## ordered W$_{0.75}$Mo$_{0.25}$S$_{0.75}$Se$_{1.25}$ [Pm], neutral sulfur self-interstitial ($\mathrm{S_{i}}$), calculated in a cell of 24 atoms
BEEF-vdW results
calculated widest gap near the Fermi level: 0.708 eV
calculated gap between filled and empty levels: 0.708 eV

## Ag$_2$O$_3$ [Fdd2], substitutional selenium on the silver site ($\mathrm{Se_{Ag}}$), with 25% selenium
PBEsol results
remark: doubtful: the result may have an error that comes from the set-up or the analysis
calculated widest gap near the Fermi level: 1.179 eV

## Sc2GeSe4 [I41/amd]
r2SCAN results
calculated widest gap near the Fermi level: 0.881 eV
calculated gap between filled and empty levels: 0.881 eV

## ordered ZnS$_{0.5}$Se$_{0.5}$ [Cm]
r2SCAN results
calculated widest gap near the Fermi level: 2.126 eV
calculated gap between filled and empty levels: 2.126 eV

## Ga$_6$AlP$_4$As$_3$ [Imm2], substitutional indium on the gallium site ($\mathrm{In_{Ga}}$) (site 6 of 6), on 1 of 12 sublattice sites
N12 results
calculated widest gap near the Fermi level: 1.307 eV
calculated gap between filled and empty levels: 1.307 eV

## Sr$_2$FeO$_3$ [Immm], neutral krypton interstitial ($\mathrm{Kr_{i}}$), calculated in a cell of 30 atoms
B3LYP results
remark: doubtful: the cells may be in different spin or electronic states, so their differences needn't come from the stated change
calculated widest gap near the Fermi level: 1.772 eV
calculated gap between filled and empty levels: 1.772 eV
net spin moment of the cell: 18 μB

## ordered In$_{0.25}$Ga$_{0.75}$Te$_{0.25}$Se$_{0.75}$ [P3m1]
HSE06+D3(BJ) results
calculated widest gap near the Fermi level: 1.217 eV
calculated gap between filled and empty levels: 1.217 eV

## AuTlS$_2$ [P4/mbm], substitutional cobalt on the gold site ($\mathrm{Co_{Au}}$), on 1 of 8 sublattice sites
PBE0 results
calculated widest gap near the Fermi level: 1.236 eV
calculated gap between filled and empty levels: 1.236 eV
net spin moment of the cell: 1.998 μB
largest spin moment on one atom: 1.964 μB

## ordered GeS$_{0.125}$Se$_{0.375}$Te$_{0.5}$ [Pm]
EV93 results
calculated widest gap near the Fermi level: 0.634 eV
calculated gap between filled and empty levels: 0.634 eV

## CsAuI4O12 [C2]
DD-RSH-CAM results
calculated widest gap near the Fermi level: 5.246 eV
calculated gap between filled and empty levels: 5.246 eV
experimental value: band gap = 2.6 eV

## Ge$_5$Si [P2$_1$], substitutional tin on the germanium site ($\mathrm{Sn_{Ge}}$) (site 2 of 5), on 1 of 20 sublattice sites
PBE0 results
calculated widest gap near the Fermi level: 1.088 eV
calculated gap between filled and empty levels: 1.088 eV

## chalcopyrite CuAlSe$_2$, substitutional thallium on the aluminum site ($\mathrm{Tl_{Al}}$), on 1 of 10 sublattice sites
DD-RSH-CAM results
calculated widest gap near the Fermi level: 2.080 eV
calculated gap between filled and empty levels: 2.080 eV
experimental value: undoped CuAlSe2 (chalcopyrite, I-42d): band gap = 2.7 eV (298 K)

## AlB$_4$P$_3$As$_2$ [R3m], substitutional germanium on the phosphorus site ($\mathrm{Ge_{P}}$) (site 1 of 3), on 1 of 12 sublattice sites
HSE06 results
calculated widest gap near the Fermi level: 0.895 eV
calculated gap between filled and empty levels: 0.000 eV

## BaZrO$_3$ [I4/mcm], substitutional bromine on the oxygen site ($\mathrm{Br_{O}}$) (6-fold site), on 1 of 24 sublattice sites
HSE06 results
calculated widest gap near the Fermi level: 4.420 eV
calculated gap between filled and empty levels: 0.000 eV
experimental value: undoped BaZrO3 (Pm-3m): band gap = 5.1 eV (powder, UV-vis diffuse reflectance)

## ordered Sn$_{0.125}$Ge$_{0.875}$Se [Pm]
r2SCAN results
calculated widest gap near the Fermi level: 1.060 eV
calculated gap between filled and empty levels: 1.060 eV

## monoclinic Ag$_2$CO$_3$
DD-r2SCANH results
calculated widest gap near the Fermi level: 2.553 eV
calculated gap between filled and empty levels: 2.553 eV
experimental value: band gap = 2.5 eV (monoclinic)